{"formula": "Cd5HgS6", "sg": "P3m1, no. 156", "xc": "Stillinger-Weber (force field)", "remark": "without LO-TO splitting", "top optical phonon [cm⁻¹]": 381}
{"formula": "MnCuF4", "sg": "Cmmm, no. 65", "xc": "CHGNet 0.3.0 (machine-learned potential)", "remark": "without LO-TO splitting", "top optical phonon [cm⁻¹]": 352}
{"formula": "AgSn4", "sg": "P-6m2, no. 187", "xc": "SevenNet-l3i5 (machine-learned potential)", "remark": "without LO-TO splitting", "top optical phonon [cm⁻¹]": 118}
{"formula": "MnMgCl2Br2", "sg": "C2/m", "xc": "rVV10", "remark": "without LO-TO splitting", "top optical phonon [cm⁻¹]": 290}
{"formula": "rock-salt indium nitride", "sg": "Fm-3m, no. 225", "xc": "GGA-PBE", "remark": "without LO-TO splitting", "top optical phonon [cm⁻¹]": 248, "experiment": "InN (F-43m): highest zone-centre phonon 457 cm⁻¹ (film, Raman scattering)"}
{"formula": "PbFCl-type lanthanum oxychloride", "case": "+3% biaxial strain in (001), no Poisson relaxation", "xc": "GGA-PBE", "remark": "without LO-TO splitting", "top optical phonon [cm⁻¹]": 423}
{"formula": "In3Ga2AlP6", "sg": "P3m1, no. 156", "xc": "PET-OMat-S+D3(BJ) (machine-learned potential)", "remark": "without LO-TO splitting", "top optical phonon [cm⁻¹]": 439}
{"formula": "NbCoSn", "sg": "F-43m, no. 216", "case": "biaxially strained by -1.5% in the (001) plane", "xc": "GGA-PBEsol", "remark": "without LO-TO splitting", "top optical phonon [cm⁻¹]": 269}